NaLaTe2 in R-3m / r2SCAN / static εr: 14.3
KS4Se4 in I-4, no. 82 / HSE06 / ΔHf: -0.04 eV per atom
Pt7Sn in Fm-3m / r2SCAN / a: 7.966 Å / calculated density: 19.50 g/cm3 / average nearest-neighbor distance: 2.816 Å
intermetallic TaRh in P4/mmm, no. 123 / LDA / lowest ω_opt(Γ) (< 0 if imaginary): 142.8 cm^-1
iron germanide Fe3Ge in Fm-3m, no. 225, under biaxial strain of +3% in the (110) plane / r2SCAN / net magnetic moment μ: 1.87 Bohr magnetons per atom [measured: unstrained Fe3Ge (Fm-3m): saturation moment per atom = 1.323 μB (saturation magnetisation)]
C3SiTi4 in Pm-3m, no. 221 / r2SCAN / calculated density: 4.546 g/cm3 / average nearest-neighbor distance: 2.268 Å / a: 4.537 Å / average distance from C to its 6 nearest neighbors: 2.268 Å / average distance from Si to its 6 nearest neighbors: 2.268 Å [measured: C3SiTi4 (P63/mmc): density = 4.59 g/cm³ (theoretical density from lattice parameters)]
strontium lutetium silver sulfide SrLuAgS3 in Cmcm, no. 63 / r2SCAN / calculated density: 5.763 g/cm3 / average nearest-neighbor distance: 2.605 Å / a: 3.999 Å / unit-cell parameter b: 13.23 Å / c: 10.16 Å / average distance from Ag to its 4 nearest neighbors: 2.493 Å
intermetallic Zn3PdAg in C2/c, no. 15 / PET-OMat-S (machine-learned potential) (remark: without LO-TO splitting) / highest phonon wavenumber at q = 0 (without LO–TO splitting): 197 cm^-1
cadmium zinc telluride Cd2Zn3Te5 in I-4m2, no. 119 / r2SCAN0 / theoretical minimum vertical band gap: 2.746 eV [measured: Cd0.4Zn0.6Te (alloy, zincblende, F-43m): optical gap = 1.7 eV (film, direct, thermally evaporated, annealed at 400 C in Ar, UV-VIS-NIR spectroscopy)]
gallium aluminum sulfide Ga7AlS8 in P3m1, no. 156, ε_[11-20] = +1%, uniaxial / rVV10 (remark: without LO-TO splitting) / highest phonon wavenumber at q = 0 (without LO–TO splitting): 433 cm^-1
rubidium gold iodide Rb2AuI in Fm-3m, no. 225 / SevenNet-l3i5 (machine-learned potential) / ΔHf: -0.88 eV per atom
intermetallic MoNi3 in P63/mmc, no. 194 / r2SCAN / ΔHf: 0.01 eV per atom
C2H6Zn in P21/c, no. 14, external pressure of 0.5 GPa / rVV10 / volume per atom: 9.2 Å^3/atom
CsYHgBr6 in P312, at 2 GPa / LDA / theoretical energy band gap: 1.80 eV
strontium tin telluride Sr4SnTe5 in R-3m, no. 166 / HSE06 / theoretical minimum vertical band gap: 2.011 eV
alpha-Ga2O3 in R-3c, no. 167, uniaxial ε_[1-100] = +4.5%, ε⊥ = 0 / r2SCAN / lowest ω_opt(Γ) (< 0 if imaginary): 138.9 cm^-1 / average ε∞: 4.168 / polarization-averaged long-wavelength refractive index: 2.042 [measured: Ga2O3 (R-3c): refractive index = 2.01 (film, 269 nm, at 633 nm, spectroscopic ellipsometry); unstrained Ga2O3 (α, corundum, R-3c): electronic permittivity = 3.69]